Calculated properties

[DFT-LDA] ZnAl₆ intermetallic [R-3m], neutral Al vacancy (V_{Al}) (site 1 of 3), 28-atom cell, Al-rich (remark: doubtful: it includes the strain energy of another functional's geometry): defect formation energy = 0.9 eV
[LAK] lanthanum iron silicide (LaFeSi) [P4/nmm], neutral Fe vacancy (V_{Fe}), 24-atom cell: density of states within about 0.4 eV of the Fermi level = 0.793 states/eV per atom
[RPBE] tin germanide (SnGe₃) [R3m], (11-20) facet, 6.4 Å film, hydrogen-capped: ionization energy = 4.6 eV
[DFT (PBE)] Zr₂Ga intermetallic [I4/mcm]: density of states within about 0.4 eV of the Fermi level = 1.023 states/eV per atom
[MS2] TaWTe2S2, sheet: density of states within about 0.4 eV of the Fermi level = 0.505 states/eV per atom
[CHGNet 0.3.0 (machine-learned potential)] PrAg2Si2 [I4/mmm]: volume = 20 Å³/atom; vs expt.: volume = 19.15 Å³/atom (diffraction)
[AM05] ThPt₂ intermetallic [Fd-3m], Lu substitutional on Th (Lu_{Th}), 1 in 8: density of states within about 0.4 eV of the Fermi level = 0.668 states/eV per atom
[rev-vdW-DF2] tantalum molybdenum telluride (TaMoTe₄) [P-6m2], neutral interstitial O (Oᵢ), 24-atom cell (remark: doubtful: the average over energy may be far from the value at the Fermi level itself, and can even change the other way): density of states within about 0.4 eV of the Fermi level = 0.427 states/eV per atom
[DFT (PBEsol)] lanthanum nickel silicide (LaNiSi) [I4₁md], (110) facet, 4.4 Å film (remark: doubtful: it includes the strain energy of another functional's geometry): surface energy = 1.3 J/m2
[DFT (PBE)] magnesium zinc cadmium oxide (Mg₂Zn₃CdO₆) [Cm]: volume = 13 Å³/atom
[optB86b-vdW] AlB2-type vanadium diboride(11-20) surface, 9.0 Å film (remark: doubtful: it includes the strain energy of another functional's geometry): surface energy = 3.5 J/m2
[DFT-LDA] Ti₄S₄TeSe₃, Cl substitutional on Se (Cl_{Se}) in a sheet, 1 in 9 (remark: doubtful: it includes the strain energy of another functional's geometry): substitution energy = -1.2 eV
[optB88-vdW] NbMoS₂Se₂ [P3m1] (remark: doubtful): density of states within about 0.4 eV of the Fermi level = 0.386 states/eV per atom
[DFT (PBEsol)] Co₂GeSi(001) surface [P2₁], 13.5 Å film: computed band gap = 0.0 eV
[DFT (PBEsol)] lithium gold phosphide (Li₂AuP) [P-3m1], neutral Au-on-P antisite (Au_{P}), under +1.2% of biaxial strain in the (0001) plane (on the ordered crystal's own axes), 72-atom cell: density of states within about 0.4 eV of the Fermi level = 0.122 states/eV per atom
[r2SCAN meta-GGA] GeSb₂Te₄ (GST-124) [R3m], two-dimensional (2D) nanosheet, 2 layers (remark: doubtful): electron affinity = 4.1 eV
[r2SCAN meta-GGA] HfZrO₄ (hafnium zirconate) [Pmmn], (100) facet, 7.1 Å film: computed smallest direct gap = 4.102 eV
[EAM (force field)] Fe₃NiAu₄ intermetallic [P2/m]: bulk modulus = 150 GPa
[DFT (PBE)] W2Mo [Cmmm], (010) surface, 9.5 Å film: surface energy = 3.6 J/m2
[DFT (PBEsol)] Ta2Nb2CN3 [P3m1] (remark: doubtful: the cell and its end members may not have kept one structure): energy of mixing from TaNbN2 and TaNbC2 in the P-6m2 structure = -24.64 meV/atom
[HSE06@PBE] AgGaSSe(010) surface [Cc], 12.3 Å film: ionization energy = 6.5 eV
[DFT (PBE)] marcasite chromium diantimonide, Si substitutional on Sb (Si_{Sb}), 1 in 16 (remark: not the ground state): lattice constant a = 6.032 Å, lattice constant b = 6.878 Å, lattice constant c = 3.335 Å, mean distance from the doped site to its 4 nearest neighbours = 2.608 Å, change in volume per atom = -2.736 %
[GFN1-xTB (tight binding)] Nb₂W₂SSe₇ [Pm], As substitutional on Se (As_{Se}) (site 7 of 7), 1 in 14: density of states within about 0.4 eV of the Fermi level = 0.661 states/eV per atom
[CHGNet 0.3.0 (machine-learned potential)] Cs₂Se (caesium selenide) [Pnma], (001) facet, 21.4 Å film: surface energy = 0.1 J/m2